Calculations on cubic Zr2CN in Fd-3m, cubic with DFT (LDA) yield a near-Fermi-level density of states (DOS, window half-width ≈ 0.4 eV) of 0.253 states/eV per atom.
Calculations on orthorhombic Hg3SeTe2 in Imm2, orthorhombic with PET-MAD-S 1.6 (machine-learned potential) yield a ΔEf of -0.22 eV atom⁻¹.
With PET-MAD-S 1.6 (machine-learned potential), we obtain for fcc Ti an average volume per atom of 17.7 A^3/atom. As measured, Ti (P63/mmc) has a volume of 17.66 Å³/atom (diffraction).
Calculations on tetragonal La2FeO4 in I4/mmm, tetragonal with PET-OMat-S (machine-learned potential) yield a minimum optical phonon frequency ω_min at the Γ point (imaginary modes negative) of 29.45 cm-1.
With DFT-PBEsol, we obtain for LaB6 in Pm-3m an average volume per atom of 10.1 A^3/atom. In experiments on it, the volume is 10.26 Å³/atom (diffraction).
Calculations on AlSb (under biaxial strain of -3% in the (001) plane) with GW (G₀W₀@PBE) yield a calculated energy band gap of 1.36 eV. When unstrained AlSb (zincblende, F-43m) is measured, the band gap is 1.6 eV (0 K).
Calculations on orthorhombic ordered AlP0.875As0.125 in Pmm2, orthorhombic (-1% [010] uniaxial strain) with DFT-PBE yield an average volume per atom of 21.1 A^3/atom.
Calculations on tetragonal Pb2BeSn2Te5 in P4mm, tetragonal with DFT-r2SCAN yield an average volume per atom of 30.3 A^3/atom.
With DFT-PBE, we obtain for NiAs-type PtSn in P6_3/mmc, hexagonal (+2% [11-20] uniaxial strain) an electronic density of states at the Fermi level N(EF) of 0.387 states/eV per atom, an avg. Fermi velocity vF of 9.405 10⁵ m/s, a strain-induced change in total energy of 1.396 meV per atom and a uniaxial stress (+ tensile, − compressive) of 1.242 GPa.
Calculations on monoclinic MnCoB8 in P2/m, monoclinic (under biaxial strain of +3% in the (001) plane) with PW91 yield a near-Fermi-level density of states (DOS, window half-width ≈ 0.2 eV) of 0.366 states/eV per atom, an electron spin polarization in an energy window around EF of 2.02 % and a largest atomic spin magnetic moment of 0.579 μ_B.
With DFT-PBEsol, we obtain for orthorhombic CuInSn2O6 in Pmm2, orthorhombic a ΔEf of -1.19 eV atom⁻¹.
Calculations on monoclinic W4Mo3 in C2/m, monoclinic with PET-OMat-S (machine-learned potential) yield a K0 of 275 GPa.
Calculations on anatase-type SnO2 with vdW-DF-C09 yield an average volume per atom of 14.4 A^3/atom. Experimentally, SnO2 (P42/mnm) has a volume of 11.92 Å³/atom (diffraction).
Calculations on orthorhombic Mn2OTe in Pmm2, orthorhombic (with the lattice vectors of Mn2OSe) with DFT-PBEsol yield a magnetic moment of 0.00 μB/atom.
Calculations on Cu2O in Pn-3m with DFT-r2SCAN yield a me* of 0.92 m_0. Experimentally, it has an electron mass of 0.96 m_e.
Calculations on tetragonal TiNiGe in P4/nmm, tetragonal with DFT-PBE yield a ΔEf of -0.63 eV atom⁻¹.
With DFT-PBE, we obtain for tetragonal PtAl2 in I4/mmm, tetragonal (under biaxial strain of -1% in the (001) plane) a calculated energy band gap of 0.00 eV. In the lab, unstrained PtAl2 (Fm-3m) shows a band gap of 0 eV (a metal, no gap).
Calculations on rhombohedral InLiH2F2 in R3m, rhombohedral with SevenNet-l3i5+D3(BJ) (machine-learned potential) yield a minimum optical phonon frequency ω_min at the Γ point (imaginary modes negative) of -311.1 cm-1.
With DFT-PBEsol, we obtain for rhombohedral Ti2Fe4GeC in R-3m, rhombohedral a density ρ of 7.911 g/cm^3, an average nearest-neighbour interatomic distance of 2.272 Å, a lattice parameter a of 3.933 Å, a lattice constant c of 18.98 Å and an average of the 14 shortest interatomic distances from the Ge site of 2.598 Å.
Calculations on AlBN2 in Pmm2 with MACE-MPA-0+D3(BJ) (machine-learned potential) (remark: doubtful: it relaxed to a cell whose proportions differ from the given one's by over 8%) yield a ΔEf of -0.90 eV atom⁻¹.
Calculations on monoclinic Ho3Fe2Ga9 in C2/m, monoclinic with DFT-PBE yield a lattice parameter a of 12.99 Å, a unit-cell parameter b of 9.419 Å, a lattice constant c of 4.228 Å and a β angle of the conventional unit cell of 108.8 deg.
Calculations on La2YAl3O9 in P4/mmm (+1.5% biaxial strain in the (001) plane) with DFT-r2SCAN (remark: doubtful) yield a hole effective mass (harmonic mean over directions) of 0.938 m_0.
With DFT-PBE, we obtain for cubic LiPtGa2 in Fm-3m, cubic a ΔEf of -0.61 eV atom⁻¹.
Calculations on a sheet of WVSe3Te with DFT-PBE yield a magnetic moment of 0.13 μB/atom.